According to PBEsol+SOC, cubic GaCo3 (Pm-3m) has a net magnetic moment μ of 0.98 μB/atom.

At the optB86b-vdW level, tetragonal SnGaMn (I4/mmm) (ferromagnetic (001) planes stacked antiferromagnetically) shows a net magnetic moment μ of 0.00 μB/atom.

As measured, Co4LaB (CeCo4B type, P6/mmm) has a saturation moment per atom of 0.533 μB. At the HSE level, hexagonal Co4LaB (P6/mmm) (FM ordering) shows a net magnetic moment μ of 0.80 μB/atom.

According to r²SCAN, tetragonal RhIrMnTa (I-4m2) (remark: doubtful: it relaxed to a cell whose proportions differ from the given one's by over 8%) has a net magnetic moment μ of 0.00 μB/atom.

Measurements on PtCo (P4/mmm) find a net moment of 1.2 μB/atom. At the GGA-PBEsol level, fct PtCo shows a net magnetic moment μ of 1.08 μB/atom.

At the r²SCAN level, rhombohedral Co7Mo3W2Nb (R3m) shows a net magnetic moment μ of 0.80 μB/atom.

At the r²SCAN level, TaNbMn2Ni4 (P4/mmm) (+0.5% uniaxial strain along [001]) shows a net magnetic moment μ of 0.70 μB/atom.

At the r²SCAN level, monoclinic Ni6Pd2Co (C2/m) shows a net magnetic moment μ of 0.78 μB/atom.